First-principles data

ordered Ge0.5Sn1.5SiN4 [C2, #5]; DFT (PBE); m_h* (harmonic average over directions): 1.472 m0
WZ aluminum arsenide; TPSS; elastic stiffness coefficient c33: 147.9 GPa; elastic stiffness coefficient c44: 32.51 GPa
Au2BiInO4 [P-3m1, #164]; MACE-MPA-0 (machine-learned potential); average volume per atom: 17 A^3/atom
CaSrSn2O6 [P4/mmm]; rigid-ion Morse (force field); average volume per atom: 13 A^3/atom
hafnium oxide [P42/nmc, #137], biaxially strained by -3.6% in the (001) plane; DFT (PBEsol) (remark: doubtful); ΔE vs. the undeformed cell: 57.99 meV/atom
Au2Al5 [I4/mmm], at 8 GPa; DFT (PBE); a-axis length: 2.890 angstrom; cell length c: 26.17 angstrom; calculated density: 8.038 g/cm³; mean NN distance: 2.762 angstrom; mean bond length between the Al site and its 12 nearest neighbours: 2.814 angstrom
NiMgZn2 [P4/mmm], on the lattice of NiHgZn2; DFT (PBE); DOS within ~0.2 eV of E_F: 0.471 states/eV per atom
Fe3Si [Pm-3m]; DFT (r2SCAN); average volume per atom: 12 A^3/atom; vs measured: Fe3Si (Fm-3m): volume = 11.34 Å³/atom (diffraction)
BeHgS2 [P3m1, #156]; PET-OMat-S (machine-learned potential); incompressibility: 63 GPa
HfO6Ta2 [P-3m1, #164]; DFT (PBEsol); DOS within ~0.2 eV of E_F: 0.284 states/eV per atom
Ba3O9TaTi2 [P4/mmm, #123], +2% strain along the [110] axis, no transverse cell relaxation; MACE-MPA-0 (machine-learned potential); ΔE vs. the undeformed cell: 4.825 meV/atom; applied uniaxial stress (σ > 0 for tension): 5.562 GPa
Fe2Pt3PdNi2 [Pmm2]; EAM (force field); average volume per atom: 13 A^3/atom
ordered AgAuTe0.5Se0.5 [Amm2, #38]; PET-OMAD-S (machine-learned potential) (remark: doubtful: it relaxed to a cell whose proportions differ from the given one's by over 8%); formation enthalpy: 0.1 eV/atom
Al2AsSb [P-4m2]; DFT (PBEsol); m_h* (harmonic average over directions): 0.185 m0; G_H: 33.51 GPa; aggregate Young's modulus Y (VRH): 85.12 GPa; elastic stiffness coefficient c11: 112.6 GPa; elastic stiffness coefficient c12: 26.21 GPa
Al3Ni2 [R-3m, #166], biaxially strained by +1% in the (11-20) plane; SevenNet-l3i5 (machine-learned potential); ΔE vs. the undeformed cell: 1.416 meV/atom; mean in-plane stress (negative in compression): 1.647 GPa
barium iron niobate [P4/mmm, #123], biaxially strained by -3% in the (110) plane, cell otherwise fixed; PET-OMat-S (machine-learned potential) (remark: not the ground state); ΔE vs. the undeformed cell: 27.65 meV/atom; mean in-plane stress (negative in compression): -11.36 GPa
GeS4SbY [I-4m2, #119]; DFT (PBEsol); a-axis length: 5.418 angstrom; cell length c: 10.71 angstrom; calculated density: 4.347 g/cm³; mean NN distance: 2.679 angstrom; minimum distance from Ge to its nearest neighbors: 2.646 angstrom; maximum first-shell bond length around germanium: 2.709 angstrom
AgAu2Co [Pmm2, #25], biaxially strained by +0.5% in the (001) plane; DFT (PBE); DOS within ~0.2 eV of E_F: 0.985 states/eV per atom; average v_F: 2.906 10⁵ m/s; near-E_F spin polarization: -67.70 %; largest atomic spin magnetic moment: 1.838 Bohr magnetons; ΔE vs. the undeformed cell: 0.461 meV/atom; mean in-plane stress (negative in compression): 0.742 GPa
cubic LaAlO3 [Pm-3m], -1.5% uniaxial strain along [111]; DFT-LDA; ΔE vs. the undeformed cell: 3.200 meV/atom; applied uniaxial stress (σ > 0 for tension): -6.293 GPa
Ge3S2Se [P-3m1]; DFT (r2SCAN); average volume per atom: 20 A^3/atom
ordered In0.5Al0.5As0.5Sb0.5 [P3m1, #156], with the lattice vectors of InAlPSb; DFT (PBEsol); mean NN distance: 2.518 angstrom; mean bond length between the As site and its 4 nearest neighbours: 2.560 angstrom
AlAsBiIn [Pmm2, #25]; DFT (PBE); incompressibility: 44 GPa
Cl2SSr2 [Ibam, #72]; DFT-LDA (remark: doubtful: it relaxed to a cell whose proportions differ from the given one's by over 8%); average volume per atom: 29 A^3/atom
zinc-blende BeS [F-43m], +1.5% uniaxial strain along [001]; DFT (PBEsol); ΔE vs. the undeformed cell: 1.201 meV/atom; applied uniaxial stress (σ > 0 for tension): 1.861 GPa